First-principles data

* CsCl-type CdSc: LDA V/N 20.2 A^3/atom
* GaInN2 (R3m), [0001] axis strained uniaxially by +1.5%: GFN1-xTB (tight binding) V/N 15.0 A^3/atom
* Al3Ir (P63/mmc), -1.5% (0001) biaxial strain: RPBE V/N 15.4 A^3/atom
* NbAs (I41md), at 10 GPa: PBEsol V/N 16.3 A^3/atom; vs experimental value: NbAs (I41md) at ambient pressure: volume 17.39 Å³/atom (diffraction)